Computed values

SSc$_{2}$Si (R-3m) by PBEsol → lowest ω$_{opt}$(Γ) (< 0 if imaginary) 194.5 1/cm
Cd$_{2}$Ir$_{3}$Zr$_{2}$ (R-3m), uniaxial strain ε = +2.4% along [1-100] by HSE06 → lowest ω$_{opt}$(Γ) (< 0 if imaginary) 72.60 1/cm
Ir2AgAuSn8 (I4/mmm), +4.5% shear strain between [001] and [100] by r2SCAN → lowest ω$_{opt}$(Γ) (< 0 if imaginary) 53.85 1/cm
Au$_{2}$CaGa$_{2}$Sr (P-3m1), uniaxial strain ε = -1.5% along [1-100] by SevenNet-0 (machine-learned potential) → lowest ω$_{opt}$(Γ) (< 0 if imaginary) 41.42 1/cm
F$_{3}$H$_{2}$P (Cmcm), pressure: 1 GPa by r2SCAN+D3(BJ) (remark: doubtful: it relaxed to a cell whose proportions differ from the given one's by over 8%) → lowest ω$_{opt}$(Γ) (< 0 if imaginary) -33.48 1/cm
wurtzite zinc oxide by r2SCAN → lowest ω$_{opt}$(Γ) (< 0 if imaginary) 92.09 1/cm, Tr(κ$_{L}$)/3 at 300 K 50.89 W/m-K, κ$_{lat}$ ⊥ c at 300 K 49.04 W/m-K, c-axis lattice thermal conductivity at 300 K 54.59 W/m-K, lattice thermal conductivity (κ$_{xx}$ + κ$_{yy}$ + κ$_{zz}$)/3 at 300 K with one isotope per element 56.60 W/m-K [observed: thermal conductivity 60 W/(m K) (300 K), thermal conductivity 60 W/(m K) (wurtzite, in the basal plane), thermal conductivity 55 W/(m K) (along c, 295 K, time-domain thermoreflectance)]
Cd2Sn2SSe2Te (Pmm2) by PBEsol → lowest ω$_{opt}$(Γ) (< 0 if imaginary) -46.77 1/cm
Hf3Sb (Pm-3m) by LDA → lowest ω$_{opt}$(Γ) (< 0 if imaginary) 130.0 1/cm
O$_{6}$PbSSr (P312) by PBEsol → lowest ω$_{opt}$(Γ) (< 0 if imaginary) 65.98 1/cm, ⟨ε$_{∞}$⟩ 4.299, n$_{avg}$ (long-wavelength limit, mean over directions) 2.074, extraordinary minus ordinary refractive index -0.419
AgCu$_{3}$In (Cm), pressure: 10 GPa by r2SCAN → lowest ω$_{opt}$(Γ) (< 0 if imaginary) 113.0 1/cm
BaCuLaSe$_{3}$ (Cmcm) by r2SCAN → lowest ω$_{opt}$(Γ) (< 0 if imaginary) 44.61 1/cm
Cd$_{2}$CuGaTe$_{4}$ (I-42m) by PBEsol → lowest ω$_{opt}$(Γ) (< 0 if imaginary) 42.69 1/cm
Pt$_{2}$Ta (Cmcm), strained +3% in shear between [001] and [100] by r2SCAN → lowest ω$_{opt}$(Γ) (< 0 if imaginary) 50.30 1/cm
AsBa$_{4}$BiMg$_{2}$Sb$_{2}$ (Pm) by HSE12s+SOC → lowest ω$_{opt}$(Γ) (< 0 if imaginary) 38.87 1/cm
Cl$_{5}$Cs$_{2}$MoO (I4mm) by PBEsol → lowest ω$_{opt}$(Γ) (< 0 if imaginary) 19.77 1/cm
BaCuGa (P-6m2) by HSE06 → lowest ω$_{opt}$(Γ) (< 0 if imaginary) 89.75 1/cm